* Li12Au4SO11 [Amm2], -0.75% uniaxial strain along [010]: DFT (PBEsol) a 3.679 Å, cell parameter along the b axis 12.87 Å, c 13.10 Å, density 5.781 g/cc, average distance from each atom to its closest neighbor 1.947 Å, minimum distance from Au to its nearest neighbors 1.985 Å
* Mo3S2Te6W [Imm2, #44], uniaxial strain ε = -0.75% along [100]: rev-vdW-DF2 a 3.410 Å, cell parameter along the b axis 27.73 Å, c 5.963 Å, density 7.664 g/cc, average distance from each atom to its closest neighbor 2.621 Å, minimum distance from S to its nearest neighbors 2.429 Å
* Cu2InAlO4 [P2/m], -0.8% biaxial strain in the (001) plane: DFT (PBE) a 5.431 Å, cell parameter along the b axis 3.079 Å, c 6.057 Å, density 5.734 g/cc, average distance from each atom to its closest neighbor 1.909 Å, minimum distance from O to its nearest neighbors 1.859 Å
* AlGaLa2O6 [C2/m, #12]: DFT-LDA a 9.293 Å, cell parameter along the b axis 5.359 Å, c 5.408 Å, density 7.128 g/cc, average distance from each atom to its closest neighbor 1.993 Å, ∠(a, c) of the conventional cell 125.5 deg
* AlGa2InN6Y2 [P1, #1], uniaxial strain ε = -1.5% along [001]: DFT-LDA a 5.263 Å, cell parameter along the b axis 5.920 Å, c 5.845 Å, density 5.670 g/cc, average distance from each atom to its closest neighbor 1.972 Å, minimum distance from Y to its nearest neighbors 2.206 Å
* CoEuRh8Si2 [I41/amd, #141]: PBE+U a 10.41 Å, c 6.742 Å
* Co3FeMn2Ni6 [Pmm2, #25], ε_biax = -0.8% in the (001) plane: DFT (PBE) a 3.518 Å, cell parameter along the b axis 3.521 Å, c 10.80 Å, density 8.624 g/cc, average distance from each atom to its closest neighbor 2.489 Å, minimum distance from Mn to its nearest neighbors 2.489 Å
* LaMg2Mn9 [P63/mmc, #194]: DFT (PBE) a 5.147 Å, c 15.84 Å
* C5Ta3TiV [I4mm, #107], uniaxial strain ε = +1.5% along [001]: DFT (PBE) a 3.110 Å, c 22.30 Å, density 10.80 g/cc, average distance from each atom to its closest neighbor 2.186 Å, minimum distance from V to its nearest neighbors 2.186 Å, longest V bond length in the first coordination shell 2.199 Å
* GeNi4Si3 [Pm, #6]: DFT (PBE) a 5.256 Å, cell parameter along the b axis 3.372 Å, c 5.695 Å, density 6.444 g/cc, average distance from each atom to its closest neighbor 2.304 Å, ∠(a, c) of the conventional cell 90.04 deg
* F6Li2Zr [P-31m, #162], ε_biax = +0.5% in the (0001) plane: DFT (PBEsol) a 4.998 Å, c 4.620 Å, density 3.640 g/cc, average distance from each atom to its closest neighbor 2.020 Å, minimum distance from F to its nearest neighbors 2.019 Å, longest F bond length in the first coordination shell 2.024 Å [experiment: unstrained F6Li2Zr (P-31m): a = 4.97, c = 4.66 Å]
* MoN2Ru [R-3m, #166]: r2SCAN meta-GGA a 3.183 Å, c 13.52 Å, density 9.451 g/cc, average distance from each atom to its closest neighbor 2.148 Å, minimum distance from Ru to its nearest neighbors 2.140 Å, longest Ru bond length in the first coordination shell 2.140 Å
* F18Li6NiV2 [C2/m, #12]: PBE+U a 15.51 Å, cell parameter along the b axis 8.954 Å, c 4.607 Å, ∠(a, c) of the conventional cell 90.30 deg
* HgLiNaTe2 [P-4m2, #115]: DFT (PBEsol) a 4.737 Å, c 6.715 Å, density 5.352 g/cc, average distance from each atom to its closest neighbor 2.897 Å
* MoNbSe8W2 [Pmm2, #25], ε_biax = +0.75% in the (010) plane: r2SCAN+D3(BJ) a 3.367 Å, cell parameter along the b axis 12.88 Å, c 5.831 Å, density 7.802 g/cc, average distance from each atom to its closest neighbor 2.540 Å, minimum distance from W to its nearest neighbors 2.527 Å
* Mn3Fe9O16 [Pmm2]: PBE+U a 6.104 Å, cell parameter along the b axis 6.109 Å, c 8.642 Å
* BiMn2O6Sc [R3, #146], ε_biax = -0.8% in the (0001) plane: DFT (PBE) a 5.353 Å, c 14.32 Å, density 6.449 g/cc, average distance from each atom to its closest neighbor 2.039 Å, minimum distance from Bi to its nearest neighbors 2.360 Å, longest Bi bond length in the first coordination shell 2.417 Å
* CoHf4Sb2 [I4/mcm, #140]: DFT (PBE) a 10.87 Å, c 5.139 Å
* LaNbO4 [I41/a, #88]: DFT (PBE) a 5.429 Å, c 11.72 Å, density 5.686 g/cc, average distance from each atom to its closest neighbor 1.982 Å, minimum distance from O to its nearest neighbors 1.875 Å, longest O bond length in the first coordination shell 1.875 Å [experiment: LaNbO4 (monoclinic, C2/c): density 5.906 g/cm³ (powder, X-ray density, XRD unit cell)]
* chalcopyrite CuInS2 [I-42d, #122], uniaxial strain ε = -0.75% along [110]: DFT (PBEsol) a 5.467 Å, c 11.12 Å, density 4.848 g/cc, average distance from each atom to its closest neighbor 2.335 Å, minimum distance from In to its nearest neighbors 2.482 Å, longest In bond length in the first coordination shell 2.484 Å [experiment: unstrained CuInS2 (chalcopyrite, I-42d): a = 5.528, c = 11.08 Å (298 K), density 4.75 g/cm³]
* BN2Sb [R3m, #160]: rev-vdW-DF2 a 2.905 Å, c 17.77 Å, density 6.159 g/cc, average distance from each atom to its closest neighbor 1.737 Å
* AgCuIn [R3m, #160]: DFT (PBE) a 3.092 Å, c 19.77 Å, density 8.713 g/cc, average distance from each atom to its closest neighbor 2.728 Å
* Ge5Si9 [R3m, #160], uniaxial strain ε = +0.75% along [0001]: DFT (PBE) a 3.927 Å, c 67.91 Å, density 3.383 g/cc, average distance from each atom to its closest neighbor 2.400 Å, minimum distance from Si to its nearest neighbors 2.375 Å, longest Si bond length in the first coordination shell 2.440 Å
* AsSSe2Tl3 [Cm, #8], uniaxial strain ε = +1.6% along [001]: DFT (PBE) a 7.845 Å, cell parameter along the b axis 10.06 Å, c 6.473 Å, density 6.661 g/cc, average distance from each atom to its closest neighbor 2.640 Å, minimum distance from Tl to its nearest neighbors 3.002 Å
* VZn3 [Pm-3m, #221]: DFT (PBE) a 3.829 Å, density 7.310 g/cc, average distance from each atom to its closest neighbor 2.707 Å [experiment: a = 3.848 Å (diffraction)]
* FeO [Fm-3m], +4.5% uniaxial strain along [111]: DFT (PBEsol) a 4.260 Å, density 6.187 g/cc, average distance from each atom to its closest neighbor 2.130 Å, minimum distance from Fe to its nearest neighbors 2.130 Å, longest Fe bond length in the first coordination shell 2.130 Å, average strain perpendicular to the loading direction -1.906 % [experiment: unstrained FeO (rock-salt, Fm-3m): a = 4.307 Å (X-ray powder diffraction); unstrained FeO (wüstite, NaCl type, Fm-3m): density 5.7 g/cm³ (iron-deficient Fe1-xO)]
* spinel Fe2GeO4, ε_biax = +1.5% in the (111) plane: DFT (PBEsol) a 8.377 Å, density 5.615 g/cc, average distance from each atom to its closest neighbor 1.881 Å, minimum distance from O to its nearest neighbors 1.792 Å, longest O bond length in the first coordination shell 1.794 Å [experiment: unstrained Fe2GeO4 (spinel, Fd-3m): a = 8.411 Å (normal spinel); unstrained Fe2GeO4 (spinel, Fd-3m): density 5.51 g/cm³ (X-ray density, natural brunogeierite)]
* Mn4O12PbV3 [R-3, #148]: PBE+U a 10.85 Å, c 6.484 Å
* As3PTa2 [Cm, #8], uniaxial strain ε = +2% along [001]: DFT (PBEsol) a 9.213 Å, cell parameter along the b axis 3.320 Å, c 7.851 Å, density 9.846 g/cc, average distance from each atom to its closest neighbor 2.567 Å, minimum distance from As to its nearest neighbors 2.416 Å
* Cd2SeTe [R3m, #160], ε_biax = -2% in the (0001) plane: DFT (PBE) a 4.442 Å, c 22.56 Å, density 5.575 g/cc, average distance from each atom to its closest neighbor 2.713 Å, minimum distance from Cd to its nearest neighbors 2.671 Å, longest Cd bond length in the first coordination shell 2.855 Å
* S2Se2TaV [P3m1, #156], pressure: 1.5 GPa: PBE+D3(BJ) a 3.283 Å, c 11.89 Å, density 6.792 g/cc, average distance from each atom to its closest neighbor 2.443 Å, average nearest-neighbor distance at the 6-coordinate V site 2.424 Å
* Al2InN6Sc2Y [C2, #5], uniaxial strain ε = -1.6% along [010]: DFT (PBE) a 5.569 Å, cell parameter along the b axis 9.372 Å, c 5.567 Å, density 5.299 g/cc, average distance from each atom to its closest neighbor 2.131 Å, minimum distance from In to its nearest neighbors 2.275 Å